Sc₄In₃N₇ in I4/mmm, tetragonal, pressure: 12 GPa | WC | average volume per atom: 11.2 Å3/atom
K2NiF4-type Ca₂GeO₄ in I4/mmm, tetragonal | DFT (LDA) | average volume per atom: 11.3 Å3/atom [observed: Ca2GeO4 (Pnma): volume 14.46 Å³/atom (295 K, diffraction)]
FeCoAs in P6̄2m, hexagonal | rSCAN (remark: doubtful) | average volume per atom: 12.4 Å3/atom
MoSn₃Se₈ in P3̄m1, trigonal | rev-vdW-DF2 | average volume per atom: 24.7 Å3/atom